Crystal, Symmetry, Case, Method, Remark, Result, lab value
TiSn₂O₆, No. 149, -, DFT (PBEsol), doubtful: a label or description may not fit the structure that was computed, relative energy taking the P-31m atomic ordering with 67% unlike-species pairs as zero -45.52 meV atom⁻¹, -
MnRuCo₃Ni₃, No. 38, -, r2SCAN meta-GGA, -, magnetic moment per atom 1.49 μ_B/atom, -
GeH3Cl, Cmc21, at 1 GPa, rVV10, doubtful, hole effective mass (harmonic mean over directions) 1.167 m_e, -
Ba₂OsBiO₆, No. 148, -, HSE12s, -, magnetic moment per atom 0.30 μ_B/atom, -
ZnTl3AsSe4, P1, +1% biaxial strain in the (001) plane, HSE06 hybrid DFT, -, lattice parameter a 6.030 angstrom; lattice parameter b 7.326 angstrom; cell length c 7.291 angstrom; ρ 6.622 g/cm3; average nearest-neighbor distance 2.566 angstrom; minimum distance from Tl to its nearest neighbors 2.655 angstrom, -
BaSrZr₂O₆, No. 38, -, DFT (PBEsol), doubtful, hole effective mass (harmonic mean over directions) 1.310 m_e, -
NiAs-type MgTe, P63/mmc, -, HSE06+D3, -, computed smallest valence-to-conduction band gap at the same k-point 2.872 eV; structural energy difference relative to the P-3m1 form -40.87 meV atom⁻¹, MgTe (F-43m): band gap = 3.5 eV (quoted in the Experimental column of Table 1)
Ta7Mo, I4/mmm, -, DFT (PBEsol), -, volume 17.3 Å³/atom, -
Mg₂AsN₃, No. 36, "[100], [001] shear strain component = +2.25%", rev-vdW-DF2, -, computed smallest valence-to-conduction band gap at the same k-point 2.991 eV, -
Ti2WB2, P4/mbm, -, r2SCAN meta-GGA, -, computed band gap 0.00 eV, -
BeGa2Te4, I-4, +1% biaxial strain in the (001) plane, HLE17, -, hole effective mass (harmonic mean over directions) 0.329 m_e, -
C₆H₆IN, No. 11, -, vdW-DF2, doubtful: it includes the strain energy of another functional's geometry, heat of formation -0.12 eV atom⁻¹, -
tetragonal rutile VO₂, -, uniaxially strained by +0.75% along [110], DFT-LDA, -, magnetic moment per atom 0.32 μ_B/atom, -
ZnHg₂S₂Se, No. 5, -, PET-OMAD-S (machine-learned potential), -, "Hill shear modulus 14.02 GPa; aggregate Young's modulus Y (VRH) 36.12 GPa; Poisson's ratio (Hill) 0.288; v_L (polycrystal) 2.494 km s⁻¹; speed of sound (shear waves, polycrystal) 1.360 km s⁻¹; Debye characteristic temperature from elastic data 160.5 K", -
Ag₂PdAu₉, No. 12, -, DFT (PBEsol), -, volume 16.7 Å³/atom, -
double perovskite LiBa₂O₆I, -, -, HSE06 hybrid DFT, -, computed band gap 4.42 eV, -
CsTmO₂, No. 166, -, MACE-MPA-0 (machine-learned potential), -, min. optical phonon freq. at Γ (imag. as negative) 45.71 cm-1, -
Zr₂SC MAX phase, -, -, DFT-LDA, doubtful: it includes the strain energy of another functional's geometry, heat of formation -1.61 eV atom⁻¹, -
Mg2CrTaN4, P2/m, +0.75% uniaxial strain along [100], DFT (PBEsol), -, magnetic moment per atom 0.00 μ_B/atom, -
MgHfF₆, No. 163, -, SevenNet-0 (machine-learned potential), -, bulk modulus 32 GPa, -
Cu₂HgGeSeTe₃, No. 8, -, HSE06 hybrid DFT, doubtful: it includes the strain energy of another functional's geometry, heat of formation -0.25 eV atom⁻¹, -
LaZnGa3, I-4m2, -, AM05, doubtful: it includes the strain energy of another functional's geometry, heat of formation -0.53 eV atom⁻¹, -
CdSnSTe, No. 11, -, WC, -, heat of formation -0.43 eV atom⁻¹, -
CB₄Cl₆O, No. 160, at a pressure of 0.5 GPa, MS-B86bl, doubtful, hole effective mass (harmonic mean over directions) 7.449 m_e, -